Simulation summary

DFT (PBEsol) gives tetragonal Pd1 W1 (P4/nmm, tetragonal) (remark: without LO-TO splitting) a top optical phonon of 192 cm⁻¹.
MACE-MPA-0+D3(BJ) (machine-learned potential) predicts that ScPb2TaO6 (P21/c) (remark: without LO-TO splitting) has a top optical phonon of 781 cm⁻¹. As measured, ScPb2TaO6 (Fm-3m) has a highest zone-centre phonon of 823 cm⁻¹ (single crystal, Raman scattering).
MACE-MPA-0+D3(BJ) (machine-learned potential) gives a sheet of cadmium bromide (CdBr$_{2}$) (in-plane uniaxial ε = +1%, ⊥ shortest lattice translation) (remark: without LO-TO splitting) a top optical phonon of 174 cm⁻¹.
PET-OMAD-S+D3(BJ) (machine-learned potential) predicts that HfSnSe4 (P-3m1) (remark: without LO-TO splitting) has a top optical phonon of 259 cm⁻¹.
rVV10 predicts that C16H28AgN2O2 (C2/c, No. 15) (remark: without LO-TO splitting) has a top optical phonon of 3126 cm⁻¹.
DFT (PBEsol) gives tetragonal Sn1 Ti7 (I4/mmm, tetragonal) (remark: without LO-TO splitting) a top optical phonon of 259 cm⁻¹.
DFT (r2SCAN) gives a sheet of titanium ditelluride (TiTe$_{2}$) (remark: without LO-TO splitting) a top optical phonon of 271 cm⁻¹.
MACE-MPA-0 (machine-learned potential) gives monoclinic In1 Na4 Sc1 Te8 Y2 (C2/m, monoclinic) (remark: without LO-TO splitting) a top optical phonon of 184 cm⁻¹.
DFT (PBEsol) predicts that tetragonal Al4 As3 In1 Sb2 (I-4m2, tetragonal) (remark: without LO-TO splitting) has a top optical phonon of 354 cm⁻¹.
PET-OMAD-S (machine-learned potential) predicts that triclinic As3 Na4 P1 Tl4 (P1, triclinic) (remark: without LO-TO splitting) has a top optical phonon of 229 cm⁻¹.
MACE-MPA-0 (machine-learned potential) predicts that orthorhombic Co4 Fe1 Ga3 (Pmmm, orthorhombic) (remark: without LO-TO splitting) has a top optical phonon of 265 cm⁻¹.
PET-OMat-S (machine-learned potential) predicts that orthorhombic Cd1 Pb2 Pd3 Y3 (Amm2, orthorhombic) (remark: without LO-TO splitting) has a top optical phonon of 150 cm⁻¹.
MACE-MPA-0 (machine-learned potential) gives triclinic Ba1 O8 Sc4 Sr1 (P1, triclinic) (remark: without LO-TO splitting) a top optical phonon of 713 cm⁻¹.
PET-MAD-S 1.6 (machine-learned potential) gives monoclinic Al1 As2 B7 Sb6 (Pm, monoclinic) (remark: without LO-TO splitting) a top optical phonon of 658 cm⁻¹.
SevenNet-0 (machine-learned potential) gives orthorhombic B4 Ni2 Ta1 (Immm, orthorhombic) (remark: without LO-TO splitting) a top optical phonon of 768 cm⁻¹.
rev-vdW-DF2 predicts that trigonal Pt1 S4 Sn1 (P3m1, trigonal) (remark: without LO-TO splitting) has a top optical phonon of 342 cm⁻¹.
PET-MAD-S 1.6 (machine-learned potential) gives tetragonal Al1 In1 P1 Sb1 (P-4m2, tetragonal) (remark: without LO-TO splitting) a top optical phonon of 380 cm⁻¹.
DFT (PBEsol) predicts that trigonal Ge1 In6 Sr2 (P-3m1, trigonal) (remark: without LO-TO splitting) has a top optical phonon of 162 cm⁻¹.
DFT (PBEsol) gives cubic Ag1 Au4 Sn1 (F-43m, cubic) (remark: without LO-TO splitting) a top optical phonon of 228 cm⁻¹.
DFT (PBEsol) predicts that triclinic Mo2 Ru1 Te4 (P-1, triclinic) (remark: without LO-TO splitting) has a top optical phonon of 289 cm⁻¹.
SevenNet-l3i5 (machine-learned potential) gives Mn3CuAl4 (Pmmm) (remark: without LO-TO splitting) a top optical phonon of 369 cm⁻¹.
N12 gives BaSrPb (P4/nmm) (remark: without LO-TO splitting) a top optical phonon of 128 cm⁻¹.
DFT (r2SCAN) gives CrIr7 (Fm-3m) (remark: doubtful; without LO-TO splitting) a top optical phonon of 212 cm⁻¹.
DFT (PBEsol) gives rhombohedral Au1 Cl2 Li1 (R-3m, rhombohedral) (remark: without LO-TO splitting) a top optical phonon of 346 cm⁻¹.
MACE-MPA-0 (machine-learned potential) gives tetragonal Bi1 La4 S4 Sb1 (P4/mmm, tetragonal) (remark: without LO-TO splitting) a top optical phonon of 280 cm⁻¹.
PET-OMat-S (machine-learned potential) predicts that orthorhombic Cr1 Rh1 (Pmma, orthorhombic) (remark: without LO-TO splitting) has a top optical phonon of 252 cm⁻¹.
PET-OMat-S (machine-learned potential) gives monoclinic Nb1 Te4 Ti2 (C2/m, monoclinic) (remark: without LO-TO splitting) a top optical phonon of 254 cm⁻¹.
PET-OMat-S (machine-learned potential) gives trigonal Cu1 Ni1 Ru4 (P3m1, trigonal) (remark: without LO-TO splitting) a top optical phonon of 276 cm⁻¹.
MACE-MPA-0 (machine-learned potential) predicts that MgLaNi2Sn2 (P-3m1) (remark: without LO-TO splitting) has a top optical phonon of 236 cm⁻¹.
DFT (PBEsol) predicts that CdSiCl6 (R-3) (remark: without LO-TO splitting) has a top optical phonon of 380 cm⁻¹.
EAM (force field) gives monoclinic Fe2 Ni3 Pd3 (Pm, monoclinic) (remark: without LO-TO splitting) a top optical phonon of 270 cm⁻¹.
DFT (r2SCAN) predicts that monoclinic Cd4 Ge3 La4 Si1 (C2, monoclinic) (remark: without LO-TO splitting) has a top optical phonon of 337 cm⁻¹.